Na2K3I3Br2 [I4/mmm]
functional: r2SCAN+rVV10
distance to the next valence band: 0.00 eV

NbHf2Ge2 [P4/mbm]
functional: DFT (r2SCAN)
states at the Fermi level per eV per atom of its element (Hf 5d): 0.41
states at the Fermi level per eV per atom of its element (Nb 4d): 0.75
states at the Fermi level per eV per atom of its element (Ge 4s): 0.004
states at the Fermi level per eV per atom of its element (Ge 4p): 0.063

RbSb [P2_12_12_1]
functional: r2SCAN+rVV10
hole mass (along a): 0.42 m_e
hole mass (along c): 3.3 m_e
hole mass (along b): 3.6 m_e

Pb3Xe11F58P6 [C2/m]
functional: r2SCAN+rVV10
mean Bader charge (Pb): 1.74 e
mean Bader charge (P): 3.99 e
mean Bader charge (Xe): 1.28 e
mean Bader charge (F): -0.75 e

C4H9NO2S [P-1]
functional: r2SCAN+rVV10
electron effective mass: 4.50 m_e

NpMnCa2O6 [R-3]
functional: r2SCAN+U
magnetisation: 0.53 T

RuHf2Ge2 [P4/mbm]
functional: DFT (r2SCAN)
formation energy: -0.7 eV/atom

CrMo4Nb [P4/mmm]
functional: DFT (r2SCAN)
electrons per atom (filled shells, Nb 4d): 4.2
band centre from the Fermi level (filled shells, Nb 4d): -2.47 eV
electrons per atom (filled shells, Mo 4d): 5.2
band centre from the Fermi level (filled shells, Mo 4d): -2.64 eV
electrons per atom (filled shells, Cr 3d): 5.0
band centre from the Fermi level (filled shells, Cr 3d): -2.17 eV

ZnRu2La6 [C2/m]
functional: DFT (r2SCAN)
permittivity at 633 nm (ε1): -1.6
permittivity at 633 nm (ε2): 24

Au2NiCa8 [C2/m]
functional: DFT (r2SCAN)
elastic constant (C11): 51.6 GPa
elastic constant (C12): 19.6 GPa
elastic constant (C13): 20.6 GPa
elastic constant (C22): 43.7 GPa
elastic constant (C23): 22.4 GPa
elastic constant (C33): 37.6 GPa

C6H9ClCuN2O4 [P-1]
functional: r2SCAN+rVV10
electrons per atom (filled shells, N 2p): 3.3
band centre from the valence band top (filled shells, N 2p): -4.78 eV
electrons per atom (filled shells, H 1s): 0.5
band centre from the valence band top (filled shells, H 1s): -6.02 eV
electrons per atom (filled shells, Cu 3d): 9.3
band centre from the valence band top (filled shells, Cu 3d): -2.12 eV

Ga4AgTe7 [Pmn2_1]
functional: r2SCAN+rVV10 shifted to the HSE06 gap
refractive index at long wavelengths: 3.56
electronic permittivity: 12.7
refractive index at 589 nm: 3.15
birefringence at long wavelengths: 1.183
birefringence at 589 nm: 0.882
onset of direct absorption at 1 per μm: 0.65 eV

CuNiCaSi [R3m]
functional: DFT (r2SCAN)
reflectance (450 nm): 40 %
reflectance (550 nm): 52 %
reflectance (633 nm): 57 %
reflectance (650 nm): 59 %

Zn5Ti4 [I4/mmm]
functional: DFT (r2SCAN)
remark: metallic, and in good metals electrons carry most of the heat
bulk over shear modulus: 2.05
longitudinal sound speed: 5.40 km/s
transverse sound speed: 2.93 km/s
mean sound speed: 3.27 km/s
Debye temperature: 392 K
minimum lattice thermal conductivity: 1.0 W/(m K)

Co2LiRbBr8 [P-1]
functional: r2SCAN+U+rVV10 shifted to the HSE06 gap
refractive index at long wavelengths: 2.13
electronic permittivity: 4.52
refractive index at 589 nm: 2.65
birefringence at long wavelengths: 0.047
birefringence at 589 nm: 0.508
onset of direct absorption at 1 per μm: 1.99 eV

Al3Pt12Fe [P4/mmm]
functional: DFT (r2SCAN)
formation energy: -0.6 eV/atom

Pt5Y4Ca [P4/mmm]
functional: DFT (r2SCAN)
elastic constant (C11): 160 GPa
elastic constant (C12): 79.2 GPa
elastic constant (C13): 75.2 GPa
elastic constant (C33): 158 GPa
elastic constant (C44): 37.2 GPa
elastic constant (C66): 40.8 GPa

Sn2Ba2Sb2As [C2/m]
functional: r2SCAN+rVV10
wavelength (dip in reflectance): 620 nm
reflectance (dip in reflectance): 39 %

CuLaGe3 [P2/m]
functional: DFT (r2SCAN)
plasma frequency: 2.92 eV
rms Fermi velocity: 5.53 ×10⁵ m/s
resistivity times mean free path: 34.1 ×10⁻¹⁶ Ω m²
lowest plasma frequency: 1.97 eV
highest plasma frequency: 3.39 eV
resistivity times mean free path along best axis: 27.6 ×10⁻¹⁶ Ω m²

RhZrHf [Cmcm]
functional: DFT (r2SCAN)
interband ε2 (0.5 eV): 78
interband ε2 (0.75 eV): 51
interband ε2 (1 eV): 30
interband ε2 (1.25 eV): 23
interband ε2 (1.5 eV): 25
interband ε2 (2 eV): 27

Ag2ZrHf3 [P4mm]
functional: DFT (r2SCAN)
states at the Fermi level per eV per atom of its element (Hf 5d): 0.33
states at the Fermi level per eV per atom of its element (Zr 4d): 0.38
states at the Fermi level per eV per atom of its element (Ag 4d): 0.029

HfCo3Si2 [P6/mmm]
functional: DFT (r2SCAN)
states at Fermi level with spin-orbit coupling: 0.43 per eV per atom
cohesive energy with spin-orbit coupling: 5.43 eV/atom

GeSiON2 [P21]
functional: DFT (r2SCAN)
field gradient Vzz (O): 10.7 ×10²¹ V/m²
field gradient's asymmetry (O): 0.16
quadrupole coupling size (O): 6.62 MHz
highest NQR line (O): 1.98 MHz

BaHo2CoO5 [Pnma]
functional: r2SCAN+U
volume: 14 Å³/atom
expt.: volume 13.75 Å³/atom (diffraction)